When Hf$_{4}$Ge$_{2}$N$_{3}$ (space group P$\bar{3}$m1) is calculated with DFT (r2SCAN), the shear modulus is 111 GPa and the Young's modulus is 277 GPa.
When MoO3 (space group P31c) is calculated with r²SCAN+U, the volume is 12.5 Å³/atom. As measured, MoO3 (Pnma) has a volume of 12.69 Å³/atom (diffraction).
We ran DFT (r2SCAN) on ZrSc$_{4}$N$_{5}$ (space group I4/mmm) and found that its volume is 11.5 Å³/atom.
We ran r²SCAN+rVV10 on IrPt4Cu9Ga2 (space group Cmmm) and found that its shear modulus is 62 GPa and its Young's modulus is 169 GPa.